Computed values

crystal & space group & functional & theoretical energy gap [eV] & lab value \\
\hline
NaReN2 & P21/m & HSE06 hybrid DFT & 0.00 & - \\
Pd3PtAs8 & P21 & r2SCAN+rVV10 & 0.00 & - \\
chromium(III) borate (CrBO3) & R-3c & HSE06 hybrid DFT & 4.52 & - \\
LiBa4BiTe3 & Pmmn & HSE06 hybrid DFT & 1.63 & - \\
GeSi2O6 & C2 & DD-r2SCANH with spin-orbit coupling & 9.01 & - \\
Ti3Rh2AgAu & Cmmm & r2SCAN meta-GGA & 0.00 & - \\
LiMgBN2 & I-4m2 & r2SCAN meta-GGA & 2.97 & - \\
strontium aluminate (SrAl2O4) & P21 & r2SCAN+rVV10 & 4.89 & band gap = 6.5 eV \\
K2ZnO2 & Ibam & HSE06 hybrid DFT & 3.72 & - \\
La2Pt2O5 & P42/m & HSE06 hybrid DFT & 3.25 & - \\
Ca5La2O8 & Immm & HSE06 hybrid DFT & 4.13 & - \\
CsHfAsSe & P21/m & HSE06 hybrid DFT & 0.82 & - \\